1. Cs6SnTe6Zn (space group Cm): DFT-PBE (remark: doubtful) conduction-band effective mass 0.58 mₑ
2. SSeW (space group P-6m2): DFT-HSE06 computed energy band gap 1.26 eV [experimental value: SSeW (P3m1): optical gap = 1.89 eV (film, 1 layer, 4 K, reflectance contrast and photoluminescence)]
3. Hf3CoPd2Ge3 (space group Amm2), on the lattice of Ti3CoPd2Ge3: DFT-PBE DOS within ~0.2 eV of E_F 0.556 states/eV per atom
4. Pt3Cd3Ga2 (space group Pm): PET-OMat-S (machine-learned potential) lowest zone-centre optic mode frequency (negative when imaginary) 32.79 cm-1
5. BrIPb (space group R3m), (0001) biaxial strain, ε = -1.2%: optB88-vdW E_strain 0.966 meV per atom, mean in-plane stress (negative in compression) -0.325 GPa
6. CdMgSe5Zn3 (space group R3m): DFT-PBEsol theoretical density 4.980 g/cm^3, mean nearest-neighbour distance 2.472 angstrom, lattice parameter along the a axis 4.080 angstrom, lattice parameter c 50.48 angstrom, average Se-site bond length (4 nearest neighbors) 2.509 angstrom
7. Al3HfNi3Zr2 (space group Amm2), (001) biaxial strain, ε = +2.25%: DFT-PBE DOS within ~0.2 eV of E_F 0.494 states/eV per atom
8. AlMgO4Sc (space group R3m), under an applied pressure of 8 GPa: PET-OMAD-S (machine-learned potential) volume per atom 10.3 Å3/atom
9. BCoNi (space group Fmmm), (100) biaxial strain, ε = -2.4%: DFT-PBEsol volume per atom 8.2 Å3/atom
10. ScTaO4 (scandium tantalate) (space group P-1), +1.5% strain along [100], no Poisson relaxation: DFT-PBEsol (remark: without LO-TO splitting) highest-frequency Γ mode without LO–TO splitting 779 cm-1
11. CSi4 (space group C2/m): DFT-PBE DOS within ~0.2 eV of E_F 0.098 states/eV per atom
12. Pt3Zn3Sb2 (space group Pmm2), at 4 GPa: DFT-PBEsol DOS within ~0.2 eV of E_F 0.389 states/eV per atom